Computed values

At the rigid-ion Morse (force field) level, a (001) slab of magnesium zinc oxide (Mg<sub>4</sub>ZnO<sub>5</sub>) (Immm) (22.6-Å-thick slab) shows a surface energy of 2.04 J/m2.
At the GGA-PBEsol level, a (110) surface slab of nickel monoaluminide (thickness: approx. 14 Å) shows a work function of 4.84 eV.
According to DFT-LDA, a two-dimensional structure of Sb<sub>3</sub>GaSeS<sub>3</sub>Te<sub>2</sub> (remark: doubtful: it includes the strain energy of another functional's geometry) has an energy of mixing from Sb3GaSe4Te2 and Sb3GaS4Te2 as such sheets of 14.53 meV/atom.
According to SevenNet-l3i5 (machine-learned potential), NaCl-type tin(II) selenide has a volume of 27.8 Å³/atom. Experiment gives it a volume of 27.27 Å³/atom (diffraction).